compound & symmetry & case & method & volume per atom [Å3/atom] & experiment \\
\hline
ZrWN$_2$ & P-6m2 & - & revTPSS & 10.9 & - \\
Ag$_2$S & P2$_1$2$_1$2$_1$ & - & PBEsol & 17.4 & Ag2S (P21/c): volume = 18.93 Å³/atom (diffraction) \\
WSSe & Cm & under uniaxial strain of +3% in the [010] direction & PET-OMAD-S+D3(BJ) (machine-learned potential) & 18.0 & - \\
GaAl$_2$P$_3$ & Cmc2$_1$ & Cmc21-ordered, unlike-pair fraction 44% & PBE & 20.9 & - \\
CPb9 & I-4 & - & r2SCAN & 31.5 & - \\
ordered Mg$_{0.75}$Zn$_{0.25}$O & R-3m & - & r²SCAN+D4 & 9.3 & - \\
WGeSi & I4mm & - & LAK & 14.4 & - \\
ordered W$_{0.5}$Mo$_{0.5}$O$_3$ & P4/mmm & - & r2SCAN & 13.6 & - \\
CuZn$_2$O$_3$ & R3 & under 5 GPa pressure & PBEsol & 11.3 & - \\
ZrN & P63/mmc & - & PBE & 12.1 & ZrN (Fm-3m): volume = 11.99 Å³/atom (diffraction) \\
ordered Hf$_{0.5}$Ti$_{0.5}$N & P-6m2 & - & PET-OMAD-S (machine-learned potential) & 10.3 & - \\
bismuthinite (Bi$_2$S$_3$) & - & - & r²SCAN+D3(BJ) & 25.0 & volume = 25.35 Å³/atom (diffraction) \\
CaGaN & P4/nmm & +1.6% (001) biaxial strain & LDA & 15.5 & unstrained CaGaN (P4/nmm): volume = 16.05 Å³/atom (diffraction) \\
TiNbRu$_2$ & P4/mmm & - & PBE & 15.4 & - \\
FeCo3Ni & Cm & -2.25% biaxial strain in the (001) plane & EAM (force field) & 10.9 & - \\
HfOSe & F-43m & - & PBE & 17.5 & - \\